Compound; Space group; Functional; Remark; Result; measured
orthorhombic BaTiO₃(010)/cubic ZnS(100) junction; -; r2SCAN+rVV10; -; "ideal work of separation (W_sep) 1.26 J m-2; shortest interatomic distance across the interface 1.91 Å; interface dipole (ID) -2.01 eV"; -
InSb(110)/MnF₂(100) junction; -; r2SCAN+rVV10; -; "ideal work of separation (W_sep) 0.552 J m-2; shortest interatomic distance across the interface 2.29 Å; interface dipole (ID) -0.219 eV"; -
P63/mmc TaS2(0001) on Fm-3m CdO(100); -; r2SCAN+rVV10; -; "shortest interatomic distance across the interface 2.90 Å; interface dipole (ID) 1.08 eV"; -
MgBr₂(0001)/Er₂O₂Se(0001) junction; -; r2SCAN+rVV10; -; "ideal work of separation (W_sep) 0.347 J m-2; shortest interatomic distance across the interface 3.40 Å; interface dipole (ID) -0.704 eV"; -
ZrB₂(0001)/AlN(0001)B junction, coincidence cell 2; -; r2SCAN+rVV10; this method failed a lab check: work of separation; ideal work of separation (W_sep) 4.85 J m-2; -
LiCl(100)/BaTe₃(001) interface; -; r2SCAN+rVV10 with HSE06 band edges; -; "VBM of LiCl relative to BaTe₃ -1.76 eV; CBM of LiCl relative to BaTe₃ 4.75 eV"; -
InAs/In0.125Al0.5625Ga0.3125As0.3125Sb0.6875 on InP(001); -; HSE06 + SOC; -; "CBM of In₀.₁₂₅Al₀.₅₆₂₅Ga₀.₃₁₂₅As₀.₃₁₂₅Sb₀.₆₈₇₅ relative to InAs 1.17 eV; VBM of InAs relative to In₀.₁₂₅Al₀.₅₆₂₅Ga₀.₃₁₂₅As₀.₃₁₂₅Sb₀.₆₈₇₅ -0.269 eV; computed band gap Eg of InAs 0.319 eV; computed band gap Eg of In₀.₁₂₅Al₀.₅₆₂₅Ga₀.₃₁₂₅As₀.₃₁₂₅Sb₀.₆₈₇₅ 1.22 eV"; -
TiN(100)/c-BN(100) junction, coincidence cell 2; -; r2SCAN+rVV10; this method failed a lab check: work of separation; ideal work of separation (W_sep) 2.73 J m-2; -
ZnSiTeO₆; P312, trigonal; r2SCAN; -; cell volume per atom 10.2 Å3/atom; -
CuAlSe₂(110)/Cu₂GeSe₃(010) junction; -; r2SCAN+rVV10; -; "ideal work of separation (W_sep) 1.14 J m-2; shortest interatomic distance across the interface 2.36 Å; interface dipole (ID) -0.155 eV"; -
junction between SrHfO₃ and PbZr₀.₅Ti₀.₅O₃, pseudomorphic on SrZr₀.₅Hf₀.₅O₃(001); -; a dielectric-dependent hybrid + SOC; this method failed a lab check: barrier for electrons; CBM of PbZr₀.₅Ti₀.₅O₃ relative to SrHfO₃ -2.00 eV; -
Fm-3m LiF(100) on I4/mmm BaO2(001), fit 2; -; r2SCAN+rVV10; -; "ideal work of separation (W_sep) 0.401 J m-2; shortest interatomic distance across the interface 2.63 Å; interface dipole (ID) -0.597 eV"; -
P42/mnm SnO2(110) on Pn-3m SiC2N4(100), fit 2; -; r2SCAN+rVV10; -; shortest interatomic distance across the interface 1.65 Å; -
chromium monoboride; Cmcm, orthorhombic; r2SCAN; -; incompressibility 284 GPa; bulk modulus = 269 GPa (powder, X-ray diffraction under hydrostatic compression)
film of Sc(0001) on YOF(0001); -; r2SCAN+rVV10; -; interface distance d_int 2.19 Å; -
Fm-3m NaCl(100) on I-42d MgGeP2(001), fit 2; -; r2SCAN+rVV10; -; "ideal work of separation (W_sep) 0.403 J m-2; shortest interatomic distance across the interface 2.61 Å; interface dipole (ID) -1.72 eV"; -
MgI₂(011̄1)/MgSiAs₂(110) junction; -; r2SCAN+rVV10; -; "ideal work of separation (W_sep) 0.325 J m-2; shortest interatomic distance across the interface 2.65 Å; interface dipole (ID) 0.301 eV"; -
CuS₂(100)/Li₂Te(111) junction; -; r2SCAN+rVV10; this method failed a lab check: work of separation; ideal work of separation (W_sep) 0.415 J m-2; -
film of W(110) on quartz-structured SiO₂(0001); -; r2SCAN+rVV10 with HSE06 band edges; -; ΦBn 2.48 eV; W on SiO2 (amorphous): Schottky barrier for electrons = 3.6 eV (film)
PbGe15O32; Cmmm; r2SCAN; -; ΔHf -1.73 eV/atom; -
Sr₃P₂O₈(011̄2)/CaTiO₃(100) interface; -; r2SCAN+rVV10 with HSE06 band edges; -; "VBM of Sr₃P₂O₈ relative to CaTiO₃ 0.245 eV; CBM of Sr₃P₂O₈ relative to CaTiO₃ 3.85 eV"; -
Hf(101̄0)/c-BN(100) junction, coincidence cell 2; -; r2SCAN+rVV10; this method failed a lab check: work of separation; ideal work of separation (W_sep) 4.65 J m-2; -
PtSeS/PdS₂ van der Waals heterostructure; -; r2SCAN+rVV10 with HSE06 band edges; this method failed a lab check: barrier for holes; VBM of PdS₂ relative to PtSeS 0.381 eV; -
NaBr(100)/AgGaSe₂(110) interface, coincidence cell 2; -; r2SCAN+rVV10 with HSE06 band edges; -; "VBM of NaBr relative to AgGaSe₂ -1.81 eV; CBM of NaBr relative to AgGaSe₂ 2.13 eV"; -